Simulation summary

When RbLiHfF$_{6}$ (P$\bar{3}$1c, No. 163) is calculated with DFT-r2SCAN, the bulk modulus is 27 GPa. We ran DFT-r2SCAN on Ti5Co4Ga (P4/mmm) and found that its bulk modulus is 153 GPa. When Y$_{2}$Ga$_{4}$Al$_{3}$ (Cmce, No. 64) is calculated with DFT-r2SCAN, the bulk modulus is 82 GPa. We ran DFT-r2SCAN on Ag$_{5}$Zn$_{7}$ (C2/m, No. 12) and found that its bulk modulus is 101 GPa. We ran r²SCAN+U on BaCaCrF$_{7}$ (P2/c, No. 13) and found that its bulk modulus is 65 GPa. We ran r²SCAN+rVV10 on AgSbS3 (R-3) and found that its bulk modulus is 46 GPa. When Cu$_{3}$CoO$_{6}$ (Cmmm, No. 65) is calculated with r²SCAN+U, the bulk modulus is 183 GPa. When Ca$_{4}$Ni$_{4}$Ga (C2/m, No. 12) is calculated with DFT-r2SCAN, the bulk modulus is 58 GPa. We ran DFT-r2SCAN on NbVW$_{2}$ (F$\bar{4}$3m, No. 216) and found that its bulk modulus is 248 GPa. When ScTiRu$_{2}$ (P4/mmm, No. 123) is calculated with DFT-r2SCAN, the bulk modulus is 187 GPa. We ran DFT-r2SCAN on LiZnF$_{3}$ (R3c, No. 161) and found that its bulk modulus is 81 GPa. When PdIrO$_{4}$ (P2/m, No. 10) is calculated with DFT-r2SCAN, the bulk modulus is 200 GPa. When Co$_{2}$AuAl$_{3}$ (P4/mmm, No. 123) is calculated with DFT-r2SCAN, the bulk modulus is 165 GPa. When YAgSe$_{2}$ (P2$_{1}$2$_{1}$2$_{1}$, No. 19) is calculated with DFT-r2SCAN, the bulk modulus is 57 GPa. When Sr$_{3}$Cu$_{4}$Zn$_{4}$ (Immm, No. 71) is calculated with DFT-r2SCAN, the bulk modulus is 53 GPa. When CuMgPdO$_{4}$ (Imma, No. 74) is calculated with DFT-r2SCAN, the bulk modulus is 157 GPa. When RbPrS2 (R-3m) is calculated with r²SCAN+rVV10, the bulk modulus is 44 GPa. When NaTiVS4 (Cm) is calculated with DFT-r2SCAN, the bulk modulus is 43 GPa. We ran DFT-r2SCAN on Ba6IrPt2Au (R3) and found that its bulk modulus is 27 GPa. When C$_{9}$H$_{5}$N$_{3}$S (P$\bar{1}$, No. 2) is calculated with r²SCAN+rVV10, the bulk modulus is 13 GPa. We ran DFT-r2SCAN on Zr$_{2}$Cu$_{2}$Si$_{3}$ (Cmcm, No. 63) and found that its bulk modulus is 153 GPa. We ran DFT-r2SCAN on CaTi2O5 (Cmcm) and found that its bulk modulus is 148 GPa. We ran DFT-r2SCAN on Sm$_{3}$GaO$_{6}$ (Cmc2$_{1}$, No. 36) and found that its bulk modulus is 145 GPa. We ran DFT-r2SCAN on quaternary Heusler CrFeCoGa and found that its bulk modulus is 133 GPa. We ran DFT-r2SCAN on Ca$_{3}$PdPt$_{6}$B$_{2}$ (R$\bar{3}$m, No. 166) and found that its bulk modulus is 147 GPa. When ScZn$_{2}$Ga$_{3}$ (Cmmm, No. 65) is calculated with DFT-r2SCAN, the bulk modulus is 85 GPa. When K3VO3S (P21/m) is calculated with DFT-r2SCAN, the bulk modulus is 25 GPa. We ran r²SCAN+rVV10 on CrSBr (Pmmn) and found that its bulk modulus is 33 GPa. When it is measured, the bulk modulus is 17.1 GPa (with a fitted pressure derivative of 12.6, at room temperature, by x-ray diffraction under pressure, on a powder). When pyrochlore cerium zirconate is calculated with r²SCAN+U, the bulk modulus is 170 GPa. We ran DFT-r2SCAN on Ni13In9 (C2/m) and found that its bulk modulus is 141 GPa. When LuNb$_{6}$Cl$_{18}$ (R$\bar{3}$, No. 148) is calculated with r²SCAN+rVV10, the bulk modulus is 24 GPa. We ran DFT-r2SCAN on Y6CAs2 (P21/c) and found that its bulk modulus is 64 GPa.